crystal; space group; case; experiment; method; remark; result
diamond cubic Si; Fd-3m; -; highest zone-centre phonon = 520.9 cm⁻¹ (Raman); GFN1-xTB (tight binding); without LO-TO splitting; highest-frequency Γ mode without LO–TO splitting 440 cm^-1
CuO; -; sheet; -; GGA-PBE; -; workfunction 4.8 eV
ZnSnO3; R32; pressurized to 5 GPa; -; r²SCAN; -; harmonic mean of the directional hole effective masses 1.608 m_0
In3BP4; P-43m; pressurized to 1 GPa; -; HSE06@PBE; -; theoretical band-gap energy 1.1 eV
Fe3Co3Mg2C2; P4mm; uniaxial strain ∥ [110]: +1%, transverse dimensions constant; -; GGA-PBEsol; -; "electronic DOS in a window of about ±0.2 eV centered on the Fermi energy 0.733 states/eV per atom; spin polarisation in the vicinity of the Fermi level -69.32 %; largest atomic spin magnetic moment 1.444 μ_B; strain energy 1.213 meV atom⁻¹; tension-positive uniaxial stress 3.477 GPa"
Cs2Pb2Cl3Br3; Cm; +1.6% equibiaxial strain in (100), other strain components zero; -; DFT-LDA; -; me* 0.26 m_0
MgCdZnO3; P3m1; -0.5% biaxial strain in the (0001) plane; -; MACE-MPA-0 (machine-learned potential); -; lowest ω_opt(Γ) (< 0 if imaginary) 29.93 cm^-1
PtGeAs; F-43m; -; -; GGA-PBE; -; volume 19 A^3/atom
Al4AsPSb2; Pmm2; ordered Pm structure with 62% unlike-atom pairs; -; GGA-PBE; -; energy difference ΔE with respect to the Pm arrangement having 46% dissimilar-atom pairs 17.75 meV atom⁻¹
TiW; Pm-3m; -; -; PET-OMat-S (machine-learned potential); -; relative energy vs. the R3 polymorph 45.28 meV atom⁻¹
ordered Ge0.125Si0.875; R3m; +0.8% equibiaxial strain in (0001); -; Tersoff (force field); -; volume 21 A^3/atom
Nb2O5; Cmcm; at the lattice parameters of V2O5; -; PBE+D3(BJ); -; "average nearest-neighbour interatomic distance 1.836 Å; ⟨d⟩ from the Nb site to its 5 NNs 1.966 Å"
PdTe2; P-3m1; -1% biaxial strain in the (0001) plane; unstrained PdTe2 (P-3m1): volume = 23.90 Å³/atom (113 K, diffraction); GGA-PBE; -; volume 25 A^3/atom
Sc3GaO6; R-3; -; -; GGA-PBE; -; E_f -3.1 eV atom⁻¹
FeGaO3; R32; -; -; r²SCAN; -; volume 10 A^3/atom
Zr3Ag3Au2; Pmm2; -; -; GGA-PBEsol; -; electronic DOS in a window of about ±0.2 eV centered on the Fermi energy 0.595 states/eV per atom